DFT (LDA) predicts that Y3Sc4InN8 (space group Pmmm) (remark: doubtful: it includes the strain energy of another functional's geometry) has a formation energy of -1.86 eV per atom. HSEsol gives BaSrZrTiO₆ (space group Pmm2) (under biaxial strain of +4.5% in the (001) plane, other dimensions fixed) a calculated minimum direct energy gap of 4.055 eV. DFT-PBE predicts that a two-dimensional crystal of SnSO₄ (biaxially strained in plane by +1%) has an IP of 7.91 eV. GW (G0W0@PBE) predicts that LiScS₂ (space group P-6m2) has a calculated band-gap energy of 2.54 eV. DFT-PBEsol gives AlB2-type TiB2 (space group P6/mmm) (remark: without LO-TO splitting) a highest Γ-point phonon frequency of 901 cm⁻¹. HSEsol gives ScGe₂SbTe₅ (space group P3m1) a calculated band-gap energy of 0.65 eV. DFT-PBE predicts that YPdAl (space group P-62m) (on the lattice of YNiAl) has an electronic density of states near the Fermi level (within about 0.2 eV) of 0.649 states/eV per atom. rev-vdW-DF2 predicts that CrVAs2Cl2 (space group P-6m2) has a formation energy of -0.44 eV per atom. DFT-PBE predicts that Ba₂FeNbO₆ (space group P4/mmm) (+1.6% equibiaxial strain in (110)) has a magnetic moment of 0.41 μ_B/atom. rSCAN gives wolframite-type ScNbO₄ (space group P2/c) (-2% equibiaxial strain in (001)) (remark: doubtful) a m_h* (harmonic average over directions) of 1.223 m0. DFT-PBEsol gives GaZnAlO₄ (space group R3m) (remark: without LO-TO splitting) a highest Γ-point phonon frequency of 724 cm⁻¹. AM05 gives AlB2-type NbB₂ (space group P6/mmm) a V/N of 9.1 A^3/atom. SCAN gives VFeBi (space group F-43m) a conduction-band effective mass of 0.65 m0. DFT-PBEsol gives In₂Ga₃AlAs₆ (space group P3m1) an elastic stiffness constant C44 of 27.47 GPa, an isotropic Poisson ratio (VRH) of 0.274, a H_V (empirical estimate) of 5.023 GPa, a polycrystalline longitudinal elastic wave velocity v_l of 4.546 km s⁻¹, a polycrystalline shear wave velocity of 2.537 km s⁻¹ and a θ_D from the mean sound velocity of 289.5 K. DFT-r2SCAN gives Cd2HgSeTe2 (space group P3m1) a V/N of 33.3 A^3/atom. rigid-ion Morse (force field) predicts that SnO₂ (space group Pccn) has a V/N of 18.0 A^3/atom. Experiment gives SnO2 (P42/mnm) a volume of 11.92 Å³/atom (diffraction). PET-MAD-S 1.6 (machine-learned potential) gives tiemannite (HgSe) (+1.2% equibiaxial strain in (111)) (remark: without LO-TO splitting) a highest Γ-point phonon frequency of 107 cm⁻¹. When unstrained HgSe (F-43m) is measured, the highest zone-centre phonon is 133 cm⁻¹ (90 K, Raman scattering). LDA (VWN) gives L12 NbRu₃ an electronic density of states near the Fermi level (within about 0.2 eV) of 1.104 states/eV per atom and an average Fermi velocity of 4.846 10⁵ m/s. DFT-PBEsol gives Pb₂Sn₄S₃Se₃ (space group P2/m) (-1.6% equibiaxial strain in (001)) a cell parameter a of 7.121 Å, a length of lattice vector b of 4.109 Å, a cell parameter along the c axis of 10.39 Å, a density of 6.674 g/cm3, an average nearest-neighbour interatomic distance of 2.922 Å and a shortest bond length from Sn to its first coordination sphere of 2.903 Å. DFT-PBE gives MgCdSTe (space group R3m) (under biaxial strain of +1% in the (11-20) plane, other dimensions fixed) (remark: without LO-TO splitting) a highest Γ-point phonon frequency of 247 cm⁻¹. GLLB-SC predicts that cubic BaCl₂ (uniaxially strained by +1% along [001]) has a m_h* (harmonic average over directions) of 1.323 m0. PW91 gives IrRh₂ (space group P-3m1) (under biaxial strain of -2.4% in the (0001) plane, other dimensions fixed) an electronic density of states near the Fermi level (within about 0.2 eV) of 1.131 states/eV per atom. GFN1-xTB (tight binding) gives GeSi₄ (space group R-3m) (uniaxially strained by -1.5% along [1-100]) a V/N of 22.2 A^3/atom. DFT-PBEsol gives Zn₂GeSiN₄ (space group P2₁) (-1.5% equibiaxial strain in (001)) a conduction-band effective mass of 0.27 m0.